[GGA-PBEsol] MnSr2O2Cl2 (space group I4/mmm): net moment = 0.60 μB per atom
[GGA-PBEsol] MoKCs2Br3F3 (space group Fmm2): net moment = 0.30 μB per atom
[GGA-PBEsol] PbNi5 (space group R32): net moment = 0.08 μB per atom
[LDA] Ni4PdCo (space group P3m1), [11-20] axis strained uniaxially by +2.4%: net moment = 0.73 μB per atom
[r²SCAN+rVV10] VCu2MgTe4 (space group I-42m): net moment = 0.13 μB per atom
[GGA-PBEsol] CdHg2Mn2O5 (space group R3m), on the lattice of CdHg2Zn2O5: net moment = 0.90 μB per atom
[HSE] Mn4CdSe4Te (space group Cm) (remark: not the ground state): net moment = 2.00 μB per atom
[GGA-PBEsol] D019 Mn3Ge, +2.4% (11-20) biaxial strain: net moment = 1.14 μB per atom [experiment: unstrained Mn3Ge (D0_22, I4/mmm): saturation moment per atom 0.23 μB (298 K, composition Mn3.4Ge)]
[GGA-PBEsol] Mn2CuAgO4 (space group P-6m2) (remark: not the ground state): net moment = 1.00 μB per atom
[r²SCAN+D3(BJ)] RuNO2F6 (space group Cmmm), pressure: 1.5 GPa: net moment = 0.30 μB per atom
[revTPSS] AlNiFeTa (space group F-43m): net moment = 0.45 μB per atom
[GGA-PBEsol] ZrMoNi2Ge4 (space group P4mm): net moment = 0.03 μB per atom
[HSE] Mn3BeSe4 (space group R3m) (remark: not the ground state): net moment = 1.88 μB per atom
[GGA-PBEsol] AlCoMn (space group P4/nmm): net moment = 0.51 μB per atom
[HSE] CoPt5 (space group P4/mmm): net moment = 0.71 μB per atom
[LDA] Pt2FeMg (space group P4/mmm), ε_biax = +1% in the (001) plane, all other strains zero: net moment = 0.86 μB per atom
[HSE] Ru2MnHf (space group P4/mmm), same cell size and shape as NbMnRu2: net moment = 0.89 μB per atom
[LDA] NiPtCo2Cu2 (space group P4/mmm), -1% (001) biaxial strain: net moment = 0.65 μB per atom
[GGA-PBEsol] InFeSc (space group I4mm): net moment = 0.36 μB per atom
[PBEsol+U] MnTlF6 (space group R-3): net moment = 0.50 μB per atom
[HSE] Pt3FeB2 (space group Fmm2): net moment = 0.59 μB per atom
[HISS] NaMoGa2F6 (space group Fm-3m): net moment = 0.30 μB per atom
[r²SCAN] AuFe4Sc (space group F-43m): net moment = 1.60 μB per atom
[HSE03] MnAu5 (space group Cmmm): net moment = 0.78 μB per atom
[GGA-PBEsol] Hg4Ce3Sr (space group Im-3m): net moment = 0.43 μB per atom
[r²SCAN] Mn2CoIn (space group P4mm) (remark: doubtful: a reported test of magnetic order or of stability may not show what is said of it): net moment = 2.18 μB per atom [experiment: Mn2CoIn (F-43m): saturation moment per atom 0.475 μB (polycrystal, 5 K, SQUID)]
[LDA] AlCo3Ge2 (space group P6/mmm), on the lattice of SnCo3Ge2: net moment = 0.00 μB per atom
[GGA-PBEsol] CuAl2-type iron digermanide, +2.4% (110) biaxial strain: net moment = 0.37 μB per atom
[HISS] Ni2PtCoFe2 (space group P4mm), -2.4% (110) biaxial strain (remark: doubtful: it relaxed to a cell whose proportions differ from the given one's by over 8%): net moment = 1.80 μB per atom
[GGA-PBEsol] Re2CoSn3 (space group Cmmm), on the lattice of Mn2CoSn3: net moment = 0.09 μB per atom
[r²SCAN+rVV10] NiPt2Fe (space group Cmmm): net moment = 1.29 μB per atom
[HLE17] CoYF6 (space group R-3), same cell size and shape as InCoF6: net moment = 0.50 μB per atom